Calculated properties

Calculations on the point defect V_Al (q = 0) in MoAl12 [#204] (26-atom cell) with DFT (LDA) yield a density of states N(E) averaged over approximately EF ± 0.4 eV of 0.422 states/eV per atom. Calculations on the point defect Hf_Zr (site 2 of 3) in Zr10AlGaSn6 [#162] (5% Hf) with DFT-PBEsol yield a density of states N(E) averaged over approximately EF ± 0.4 eV of 0.616 states/eV per atom. With PBE+D3(BJ), we obtain for the point defect W_i (q = 0) in ordered WS1.5Te0.5 [#156] (24-atom cell) a maximum host-atom displacement of 1.028 angstrom. With DFT-PBEsol, we obtain for FeCoTe2 (100) [#44] (9.8 Å film) a mean nearest-neighbour (NN) spacing of 2.454 angstrom, a film thickness (nucleus to nucleus) of 8.129 angstrom and a shortest interatomic distance d_min of 2.338 angstrom. With DFT-PBEsol, we obtain for the point defect Si_Al in NiAlF5 [#12] (1 in 4) (remark: doubtful) a net spin magnetisation per cell of 0.375 μB and a largest atomic spin magnetic moment of 1.553 μB. With mBJ, we obtain for MgZnGa4O8 [F-43m] an effective mass of electrons of 0.36 m₀. Calculations on the point defect Ge_Te (q = 0) in SnGeSeTe [#160] (28-atom cell, from the pure elements) with MACE-MPA-0 (machine-learned potential) yield a ΔEf of 1.23 eV. With DFT-PBEsol, we obtain for KC (100) [#71] (11.7 Å film) a calculated smallest valence-to-conduction band gap at the same k-point of 3.099 eV. With SevenNet-0 (machine-learned potential), we obtain for InScO3 (100) [#12] (11.6 Å film) a surface energy σ of 0.80 J m-2. Calculations on the point defect Fe_Al (q = 0) in Fe2AlB2 MAB phase (25-atom cell) with DFT-PBE yield a maximum host-atom displacement of 0.071 angstrom. Calculations on Cs2Cd2I5Br [I4/mmm] with MACE-MPA-0 (machine-learned potential) yield an E_f of -1.15 eV atom⁻¹. Calculations on YGe2SbTe5 [#156] with HSE06@PBE yield a calculated widest DOS gap near the Fermi level EF of 0.749 eV and a calculated highest occupied to lowest unoccupied eigenvalue gap of 0.749 eV. Calculations on trirutile MgBi2O6 (100) (9.7 Å film) with DFT-PBEsol yield a VBM depth below vacuum of 7.79 eV. With Buckingham (force field), we obtain for TiO2 (001) [#62] (9.0 Å film) a surface energy σ of 0.74 J m-2. When TiO2 (rutile, P42/mnm) is measured, the mean surface energy is 2.2 J/m² (anhydrous surface). With optB88-vdW, we obtain for ordered W0.75Mo0.25S2 [#187] a calculated widest DOS gap near the Fermi level EF of 0.834 eV and a calculated highest occupied to lowest unoccupied eigenvalue gap of 0.834 eV. As measured, W0.75Mo0.25S2 (alloy, P63/mmc) has a band gap of 2.27 eV (1 layer, 300 K, scanning tunnelling spectroscopy). With DFT-PBE, we obtain for the point defect Sb_Bi (q = 0) (site 3 of 3) in a sheet of Bi3SbTe6 (20-atom cell) an electron affinity of 4.50 eV.